Simulation summary

When Cs2Sc6S9 (space group P-31m) is calculated with DFT (r2SCAN), the cell volume per atom is 24.1 A^3/atom.
We ran DFT-PBEsol on CsLa2Ir2Si7 (space group Cmcm) and found that its cell volume per atom is 20.4 A^3/atom.
We ran r²SCAN+rVV10 on Na2LiBiO4 (space group P2/c) and found that its cell volume per atom is 12.0 A^3/atom.
When layered LiFeO2 (space group R-3m) is calculated with r²SCAN+U, the cell volume per atom is 9.2 A^3/atom.
Experiment gives AlPO4 (P3121) a volume of 12.89 Å³/atom (diffraction). We ran DFT (r2SCAN) on AlPO4 (space group P-1) and found that its cell volume per atom is 17.4 A^3/atom.
We ran DFT-PBEsol on Ti30WMo6N39 (space group P-31m) and found that its cell volume per atom is 9.5 A^3/atom.
When PbMg16Hf15N32 (space group P-4m2) is calculated with DFT (r2SCAN), the cell volume per atom is 11.2 A^3/atom.
When Na2Pb2(SO4)3 (space group I213) is calculated with DFT (r2SCAN), the cell volume per atom is 14.4 A^3/atom.
In experiments on Ga2S3 (Cc), the volume is 21.34 Å³/atom (294 K, diffraction). We ran DFT (r2SCAN) on Ga2S3 (space group P63cm) and found that its cell volume per atom is 28.4 A^3/atom.
We ran r²SCAN+rVV10 on NdCoSi (space group I41md) and found that its cell volume per atom is 19.4 A^3/atom.
We ran DFT (r2SCAN) on Ru8H (space group P-1) and found that its cell volume per atom is 12.4 A^3/atom.
When GeAs (space group R3m) is calculated with rev-vdW-DF2, the cell volume per atom is 24.4 A^3/atom.